Computed values

PET-OMAD-S (machine-learned potential) predicts that cubic ordered Si$_{0.625}$Ge$_{0.375}$ (#215) has a bulk modulus of 80 GPa.
DFT (PBE) gives rock-salt YN (#225) a bulk modulus of 160 GPa.
PET-OMat-S+D3(BJ) (machine-learned potential) gives tetragonal ScYN$_2$ (#123) a bulk modulus of 175 GPa.
PET-OMAD-S (machine-learned potential) gives monoclinic Al$_3$Cu$_4$ (#12) a bulk modulus of 119 GPa.
PET-MAD-S 1.6+D3(BJ) (machine-learned potential) gives monoclinic Sn$_4$Zr$_3$HfS$_{16}$ (#10) a bulk modulus of 45 GPa.
EAM (force field) gives tetragonal FeNiCo$_2$ (#123) a bulk modulus of 161 GPa.
MACE-MPA-0+D3(BJ) (machine-learned potential) predicts that monoclinic Zn$_2$HgCdSe$_3$S (#6) has a bulk modulus of 55 GPa.
SevenNet-0 (machine-learned potential) predicts that rhombohedral NbAlMg$_2$O$_6$ (#146) has a bulk modulus of 158 GPa.
MACE-MPA-0 (machine-learned potential) gives Pb4S2SeTe (P2/m) a bulk modulus of 43 GPa.
MACE-MPA-0 (machine-learned potential) predicts that cubic Se$_3$S (#229) has a bulk modulus of 70 GPa.
SevenNet-l3i5 (machine-learned potential) gives monoclinic Ti$_2$Zr$_4$HfN$_7$ (#8) a bulk modulus of 244 GPa.
PET-OMat-S (machine-learned potential) predicts that MnFe2 (Fmmm) has a bulk modulus of 168 GPa.
MACE-MPA-0 (machine-learned potential) predicts that orthorhombic ordered In$_{0.5}$Ga$_{0.5}$Sb (#31) has a bulk modulus of 44 GPa.
GFN1-xTB (tight binding) predicts that cubic Si$_4$Ge$_3$C (#215) has a bulk modulus of 100 GPa.
PET-OMAD-S (machine-learned potential) predicts that trigonal AlInScN$_3$ (#156) has a bulk modulus of 210 GPa.
MACE-MPA-0 (machine-learned potential) predicts that monoclinic Sc$_4$YN$_5$ (#12) has a bulk modulus of 179 GPa.
MACE-MPA-0 (machine-learned potential) predicts that triclinic MgH$_2$WO$_5$ (#2) has a bulk modulus of 56 GPa.
MACE-MPA-0 (machine-learned potential) gives monoclinic ordered GeS$_{0.2}$Te$_{0.8}$ (#8) a bulk modulus of 30 GPa.
SevenNet-l3i5 (machine-learned potential) gives trigonal SnSi$_2$Ge$_3$ (#156) a bulk modulus of 66 GPa.
DFT (PBEsol) predicts that rhombohedral MnCdSeTe (#160) (remark: not the ground state) has a bulk modulus of 47 GPa.
SevenNet-0+D3(BJ) (machine-learned potential) predicts that orthorhombic Li$_4$H$_3$ZnN$_3$ (#44) has a bulk modulus of 67 GPa.
PET-OMAD-S (machine-learned potential) predicts that SnGeSeTe (R3m) has a bulk modulus of 40 GPa.
DFT (PBEsol) predicts that orthorhombic RuWO$_4$ (#65) has a bulk modulus of 281 GPa.
DFT (PBEsol) gives YB2C2 (P4/mbm) a bulk modulus of 186 GPa. Measurements on it find a bulk modulus of 116 GPa (polycrystal).